{"formula": "zinc-blende GaAs", "sg": "F-43m", "case": "(110) surface, 4.0 Å film", "xc": "DFT-PBEsol", "IP [eV]": 5.26, "measured": "ionisation energy = 5.47 eV (single crystal, (110) face, cleaved surface, photoelectric yield spectra)"}
{"formula": "K2SeBr3Cl3", "sg": "R-3m", "xc": "PBE+D3(BJ)", "remark": "doubtful", "electron band mass [m₀]": 0.43}
{"formula": "PdNb2S6", "sg": "C2/m", "case": "2D sheet, 1 monolayer", "xc": "DFT (LDA)", "work function φ [eV]": 5.83}
{"formula": "SnSi4Ge5", "sg": "Cm", "case": "bismuth incorporated on the germanium sublattice (BiGe) (site 5 of 5), substituted fraction x = 1/15", "xc": "DFT-PBEsol", "remark": "doubtful", "c-axis length [Å]": 9.844}
{"formula": "Fe3CoIr3In", "sg": "Pmmm", "xc": "DFT-PBEsol", "average nearest-neighbor distance around Co (CN = 8) [Å]": 2.579}
{"formula": "cubic antiperovskite Ca3GeO", "xc": "SevenNet-l3i5 (machine-learned potential)", "mean atomic volume [Å3/atom]": 21.3, "measured": "volume = 21.14 Å³/atom (diffraction)"}
{"formula": "GaAl2PAs2", "sg": "Imm2", "xc": "DFT-HSE06", "calculated Eg^dir [eV]": 2.408}
{"formula": "Pt3S2Se4", "sg": "C2/m", "case": "2D sheet, 1 monolayer", "xc": "PBE+D3(BJ)", "electron affinity χ [eV]": 4.35}
{"formula": "Ge3Si", "sg": "P-1", "case": "neutral vacant germanium site (VGe) (next to 3 Ge and 1 Si), 32-site supercell, μ_Si at the Si-rich limit", "xc": "DFT-PBEsol", "ΔEf [eV]": 2.73}
{"formula": "PbGa2GeTe2", "sg": "C2/m", "xc": "r²SCAN+D3(BJ)", "mean atomic volume [Å3/atom]": 30.7}
{"formula": "AlCl3", "sg": "R-3c", "case": "neutral Al interstitial, 32-atom cell, Cl-rich", "xc": "SevenNet-l3i5 (machine-learned potential)", "ΔEf [eV]": 7.49}
{"formula": "HfZrN2", "sg": "Pmmn", "xc": "DFT-PBE", "remark": "doubtful: it includes the strain energy of another functional's geometry", "ΔHf [eV per atom]": -1.72}